Computed values

When 3R-MoSSe (space group R3m) (+2% axial strain in the [11-20] direction) is calculated with GFN1-xTB (tight binding) (remark: without LO-TO splitting), the highest zone-center phonon frequency is 360 cm⁻¹. Measurements on MoSSe (P3m1) find a highest zone-centre phonon of 442 cm⁻¹ (film, 1 layer, 10 K, Raman).
We ran r2SCAN on intermetallic LaHg<sub>2</sub> (space group P6/mmm) (remark: without LO-TO splitting) and found that its highest zone-center phonon frequency is 116 cm⁻¹.
When TaNb3P4 (space group Pm) is calculated with MACE-MPA-0 (machine-learned potential) (remark: without LO-TO splitting), the highest zone-center phonon frequency is 354 cm⁻¹.
We ran r2SCAN on Sc3AlN4 (space group Cmmm) (-1% uniaxial strain along [001]) (remark: without LO-TO splitting) and found that its highest zone-center phonon frequency is 715 cm⁻¹.
When lanthanum iridium silicide (LaIrSi<sub>3</sub>) (space group I4mm) ((110) plane strained biaxially by -2.25%, remaining dimensions unchanged) is calculated with r2SCAN (remark: without LO-TO splitting), the highest zone-center phonon frequency is 412 cm⁻¹.
We ran PBE on γ-TiAl (space group P4/mmm) (remark: without LO-TO splitting) and found that its highest zone-center phonon frequency is 301 cm⁻¹.
We ran PBE on PbCO3 (space group R3m) (remark: without LO-TO splitting) and found that its highest zone-center phonon frequency is 1337 cm⁻¹. Experimentally, PbCO3 (Pnma) has a highest zone-centre phonon of 1477 cm⁻¹ (298 K, Raman spectroscopy).
We ran r2SCAN on Cu3Au-type Ag<sub>3</sub>Au (remark: without LO-TO splitting) and found that its highest zone-center phonon frequency is 160 cm⁻¹.
When BiO<sub>2</sub>SSc (space group I4mm) (in the ScBiO<sub>2</sub>Se lattice) is calculated with MACE-MPA-0 (machine-learned potential) (remark: without LO-TO splitting), the highest zone-center phonon frequency is 489 cm⁻¹.
When intermetallic Li<sub>3</sub>Zn (space group Fm-3m) is calculated with PBEsol (remark: without LO-TO splitting), the highest zone-center phonon frequency is 377 cm⁻¹.
When B<sub>2</sub>NP (space group P3m1) ((11-20) biaxial strain, ε = +2%) is calculated with LDA (remark: without LO-TO splitting), the highest zone-center phonon frequency is 933 cm⁻¹.
When Lu<sub>2</sub>CH<sub>2</sub> (space group I-4m2) is calculated with PET-OMAD-S (machine-learned potential) (remark: without LO-TO splitting), the highest zone-center phonon frequency is 1620 cm⁻¹.